{"formula": "NbMo3", "sg": "Cmmm", "case": "+2% uniaxial strain along [010]", "xc": "LDA", "average DOS within approximately ±0.2 eV of the Fermi level [states/eV per atom]": 0.520, "avg. Fermi velocity vF [10⁵ m/s]": 7.075}
{"formula": "ZrSi", "sg": "Cmmm", "xc": "GGA-PBE", "average DOS within approximately ±0.2 eV of the Fermi level [states/eV per atom]": 0.469}
{"formula": "WPtS₄", "sg": "C2/m", "xc": "LDA", "average DOS within approximately ±0.2 eV of the Fermi level [states/eV per atom]": 0.461}
{"formula": "hcp Fe", "sg": "P63/mmc", "case": "at 6 GPa", "xc": "LDA", "average DOS within approximately ±0.2 eV of the Fermi level [states/eV per atom]": 1.126, "avg. Fermi velocity vF [10⁵ m/s]": 3.882}
{"formula": "BaCaNb₂O₆", "sg": "P4/mmm", "case": "+0.75% uniaxial deformation along [100]", "xc": "optB88-vdW", "remark": "doubtful", "average DOS within approximately ±0.2 eV of the Fermi level [states/eV per atom]": 0.251}
{"formula": "ScBN2", "sg": "Amm2", "case": "on the lattice of AlBN2", "xc": "rev-vdW-DF2", "average DOS within approximately ±0.2 eV of the Fermi level [states/eV per atom]": 0.099}
{"formula": "WTiO₄", "sg": "Cmmm", "case": "+4.5% uniaxial deformation along [100]", "xc": "r²SCAN", "average DOS within approximately ±0.2 eV of the Fermi level [states/eV per atom]": 0.652}
{"formula": "Cr₂Nb₄C₃", "sg": "P3̄m1", "xc": "GGA-PBE", "remark": "doubtful", "average DOS within approximately ±0.2 eV of the Fermi level [states/eV per atom]": 0.666}
{"formula": "Al₂PCl", "sg": "R3̄m", "case": "lattice parameters set to In₂PCl values", "xc": "r²SCAN", "average DOS within approximately ±0.2 eV of the Fermi level [states/eV per atom]": 0.302}
{"formula": "WMoSi4", "sg": "C2/m", "case": "+2% uniaxial strain along [100], other dimensions held", "xc": "GGA-PBEsol", "remark": "doubtful: the average over energy may be far from the value at the Fermi level itself, and can even change the other way", "average DOS within approximately ±0.2 eV of the Fermi level [states/eV per atom]": 0.102}
{"formula": "GaAlNSb", "sg": "Pmm2", "xc": "GGA-PBEsol", "remark": "doubtful", "average DOS within approximately ±0.2 eV of the Fermi level [states/eV per atom]": 0.299}
{"formula": "Mn6AgZnN2", "sg": "P4/mmm", "case": "+3% uniaxial strain along [110]", "xc": "RPBE", "average DOS within approximately ±0.2 eV of the Fermi level [states/eV per atom]": 0.876, "spin polarization near EF [%]": 2.27, "largest local spin magnetic moment μ_spin [μB]": 3.017}
{"formula": "beta-FeB", "sg": "Pnma", "case": "ε_biax = +2% in the (001) plane", "xc": "GGA-PBE", "average DOS within approximately ±0.2 eV of the Fermi level [states/eV per atom]": 0.797, "spin polarization near EF [%]": -67.16, "largest local spin magnetic moment μ_spin [μB]": 1.285, "direction-averaged in-plane stress σip (positive for tension) [GPa]": 9.659, "lab value": "unstrained FeB (Pnma): ordered moment 1.1 μB (for Fe, 4 K, magnetisation)"}
{"formula": "YInN2", "sg": "P4/mmm", "xc": "GGA-PBE", "remark": "doubtful", "average DOS within approximately ±0.2 eV of the Fermi level [states/eV per atom]": 0.036}
{"formula": "InAuO", "sg": "Cmme", "xc": "r²SCAN", "remark": "doubtful", "average DOS within approximately ±0.2 eV of the Fermi level [states/eV per atom]": 0.057}
{"formula": "Mo₃Cr₃Sn₂", "sg": "R32", "xc": "GGA-PBE", "average DOS within approximately ±0.2 eV of the Fermi level [states/eV per atom]": 0.809}
{"formula": "Li₂AgPb", "sg": "F4̄3m", "xc": "AM05", "average DOS within approximately ±0.2 eV of the Fermi level [states/eV per atom]": 0.276, "avg. Fermi velocity vF [10⁵ m/s]": 9.854}
{"formula": "NbSiC2", "sg": "R3m", "xc": "AM05", "average DOS within approximately ±0.2 eV of the Fermi level [states/eV per atom]": 0.469, "avg. Fermi velocity vF [10⁵ m/s]": 3.363}
{"formula": "SrNbO₃", "sg": "P4/mbm", "case": "+0.8% uniaxial deformation along [001]", "xc": "optB88-vdW", "average DOS within approximately ±0.2 eV of the Fermi level [states/eV per atom]": 0.252}
{"formula": "Co₂ZrGa Heusler alloy", "xc": "AM05", "average DOS within approximately ±0.2 eV of the Fermi level [states/eV per atom]": 0.566, "avg. Fermi velocity vF [10⁵ m/s]": 2.709, "spin polarization near EF [%]": 44.60, "largest local spin magnetic moment μ_spin [μB]": 0.534}
{"formula": "rutile-type IrO₂", "case": "-2% uniaxial deformation along [001]", "xc": "SCAN", "average DOS within approximately ±0.2 eV of the Fermi level [states/eV per atom]": 0.469, "energy difference ΔE with respect to the unstrained lattice [meV per atom]": 6.892, "applied uniaxial stress (σ > 0 for tension) [GPa]": -10.46}
{"formula": "Pd", "sg": "Im-3m", "xc": "LAK", "average DOS within approximately ±0.2 eV of the Fermi level [states/eV per atom]": 1.405, "avg. Fermi velocity vF [10⁵ m/s]": 4.247}
{"formula": "FePtPdNi", "sg": "Pmmm", "case": "+2% uniaxial strain along [010], other dimensions held", "xc": "LDA", "average DOS within approximately ±0.2 eV of the Fermi level [states/eV per atom]": 0.932, "avg. Fermi velocity vF [10⁵ m/s]": 2.952, "spin polarization near EF [%]": -54.99, "largest local spin magnetic moment μ_spin [μB]": 3.152}
{"formula": "ZnSnS2", "sg": "R-3m", "case": "on the lattice of ZnGeS2", "xc": "GGA-PBEsol", "remark": "doubtful", "average DOS within approximately ±0.2 eV of the Fermi level [states/eV per atom]": 0.141}
{"formula": "ZnAl₂GeO₆", "sg": "P6̄m2", "case": "at 4.5 gigapascals", "xc": "LDA+SOC", "average DOS within approximately ±0.2 eV of the Fermi level [states/eV per atom]": 0.077}
{"formula": "PbGe", "sg": "F4̄3m", "case": "ε_biax = +1.5% in the (110) plane", "xc": "WC", "average DOS within approximately ±0.2 eV of the Fermi level [states/eV per atom]": 0.216, "avg. Fermi velocity vF [10⁵ m/s]": 7.877}
{"formula": "WMoO5", "sg": "Amm2", "xc": "r²SCAN", "average DOS within approximately ±0.2 eV of the Fermi level [states/eV per atom]": 0.290}
{"formula": "TaBiI", "sg": "P3m1", "xc": "r²SCAN", "average DOS within approximately ±0.2 eV of the Fermi level [states/eV per atom]": 0.681, "avg. Fermi velocity vF [10⁵ m/s]": 4.184}
{"formula": "C16 Zr₂Ni", "case": "ε_biax = +3% in the (100) plane", "xc": "r²SCAN", "average DOS within approximately ±0.2 eV of the Fermi level [states/eV per atom]": 0.952, "energy difference ΔE with respect to the unstrained lattice [meV per atom]": 9.062, "direction-averaged in-plane stress σip (positive for tension) [GPa]": 2.654}
{"formula": "Ba₂FeTaO₆", "sg": "P4/mmm", "xc": "GGA-PBE", "remark": "not the ground state", "average DOS within approximately ±0.2 eV of the Fermi level [states/eV per atom]": 0.238, "spin polarization near EF [%]": -55.75, "largest local spin magnetic moment μ_spin [μB]": 3.558}
{"formula": "Hf₄Al₂CN", "sg": "P3̄m1", "xc": "GGA-PBEsol", "average DOS within approximately ±0.2 eV of the Fermi level [states/eV per atom]": 0.358}
{"formula": "PtCu₅", "sg": "C2/m", "case": "+1% uniaxial deformation along [001]", "xc": "LDA", "average DOS within approximately ±0.2 eV of the Fermi level [states/eV per atom]": 0.313}